formula & space group & case & method & remark & result & lab value \\
\hline
Al$_4$NAs$_2$P & #82 & - & PET-OMAD-S (machine-learned potential) & - & lowest zone-center optical phonon frequency (negative if imaginary) 99.03 cm^-1 & - \\
CdHg4S4Se & R3m & - & DFT-r2SCAN & - & formation energy per atom -0.33 eV atom⁻¹ & - \\
Y$_4$GaN$_5$ & #12 & - & DFT-HSE06 & - & formation energy per atom -1.38 eV atom⁻¹ & - \\
nickel diselenide (NiSe$_2$) & #164 & - & rVV10 & - & mean atomic volume 19.0 Å³ per atom & NiSe2 (Pa-3): volume 17.65 Å³/atom (diffraction) \\
LiBa$_2$AgP$_2$ & #187 & - & DFT-PBEsol & - & m$_e$* 0.45 m0 & - \\
AgInZrSe3 & P21/m & - & DFT-r2SCAN & - & formation energy per atom -0.91 eV atom⁻¹ & - \\
AgHg2AlSe3S & Cm & - & DFT-r2SCAN & - & formation energy per atom -0.51 eV atom⁻¹ & - \\
KAg$_2$PO$_4$ & #121 & - & r²SCAN+D4 & - & formation energy per atom -1.65 eV atom⁻¹ & - \\
PdPtAgAl & I4/mmm & - & DFT-r2SCAN & - & formation energy per atom -0.68 eV atom⁻¹ & - \\
Cd$_4$HgS$_4$Se & #160 & - & Stillinger-Weber (force field) & - & bulk modulus 60 GPa & - \\
In3Al2P4Sb & R3m & - & PET-OMat-S (machine-learned potential) & - & formation energy per atom -0.28 eV atom⁻¹ & - \\
Nb$_6$C$_2$ON$_3$ & #8 & +2.4% (001) biaxial strain, out-of-plane dimension fixed & SevenNet-l3i5 (machine-learned potential) & without LO-TO splitting & highest optical phonon frequency at Γ 639 cm^-1 & - \\
TiCu$_3$ & #225 & cell parameters taken from VCu$_3$ & rSCAN & - & calculated VBM–CBM gap 0.00 eV & - \\
NaZnP & P-6m2 & - & DFT-r2SCAN & - & crystallographic density D$_x$ 3.224 g/cm3; average nearest-neighbor distance 2.603 Å; lattice parameter a 3.984 Å; cell length c 4.473 Å; mean bond length between the Na site and its 12 nearest neighbours 3.208 Å & - \\
Cd$_2$MnS$_3$ & #186 & +2% (11$\bar{2}$0) biaxial strain & r²SCAN+rVV10 & not the ground state & total magnetic moment per atom 0.83 μB/atom & - \\
GaAl$_2$P$_3$ & #156 & ε = -2.4% along [0001], all other strain components zero & AM05 & - & calculated VBM–CBM gap 1.32 eV & - \\
RhCu$_2$Sn & #12 & - & vdW-DF-cx & - & density of states within about 0.4 eV of the Fermi energy 0.455 states/eV per atom & - \\
CoV & #221 & - & TPSS & - & total magnetic moment per atom 0.96 μB/atom & - \\
SbNS$_2$F$_6$ & #12 & - & DD-PBE0 & - & calculated VBM–CBM gap 5.15 eV & - \\
VWPt6 & P-6m2 & - & PET-OMat-S (machine-learned potential) & - & lowest zone-center optical phonon frequency (negative if imaginary) 60.17 cm^-1 & - \\
SiBiTe3 & R-3 & - & r²SCAN+D3(BJ) & - & lowest zone-center optical phonon frequency (negative if imaginary) 31.00 cm^-1 & - \\
Ga$_2$Al$_3$Sb$_5$ & #160 & - & DFT-r2SCAN & - & mean atomic volume 29.2 Å³ per atom & - \\
MoPd & #51 & - & DFT-HSE06 & - & density of states within about 0.2 eV of the Fermi energy 0.545 states/eV per atom; average Fermi velocity 4.925 10⁵ m/s & - \\
HfNbCN & #123 & - & DFT-r2SCAN & - & formation energy per atom -1.33 eV atom⁻¹ & - \\
Ba$_2$HfO$_4$ & #139 & cell parameters taken from Ba$_2$GeO$_4$ & DFT-HSE06 & - & calculated VBM–CBM gap 4.71 eV & - \\
Ga$_5$AlP$_4$Sb$_2$ & #25 & +1.5% (001) biaxial strain, out-of-plane dimension fixed & DFT-HSE06 & - & average nearest-neighbor distance 2.446 Å; min. Ga–1NN distance 2.385 Å; maximum first-shell bond length around gallium 2.633 Å & - \\
InSnCu$_4$ & #216 & - & optB88-vdW & - & density of states within about 0.2 eV of the Fermi energy 0.241 states/eV per atom & - \\
Ba$_3$Ti$_2$Se$_6$ & #139 & - & MS-B86bl & doubtful & density of states within about 0.4 eV of the Fermi energy 0.553 states/eV per atom; spin polarization near the Fermi level 74.82 %; maximum atom-resolved spin moment 0.719 μ_B & - \\
Rb$_2$TiBrCl$_5$ & #107 & - & PET-OMAD-S (machine-learned potential) & - & mean atomic volume 27.8 Å³ per atom & - \\
ScAlN$_2$ & #156 & - & DFT-r2SCAN & - & lattice parameter a 3.305 Å; cell length c 10.47 Å; crystallographic density D$_x$ 3.351 g/cm3; average nearest-neighbor distance 1.953 Å; min. Sc–1NN distance 2.026 Å; maximum first-shell bond length around scandium 2.158 Å & - \\
V$_2$TaNbC$_4$ & #25 & - & DFT-PBEsol & - & formation energy per atom -0.55 eV atom⁻¹ & - \\
silicon(IV) oxide (SiO$_2$) & #122 & +3% strain applied along the [110] axis & HISS & - & mean atomic volume 16.0 Å³ per atom & unstrained SiO2 (P3221): volume 12.58 Å³/atom (298 K, diffraction) \\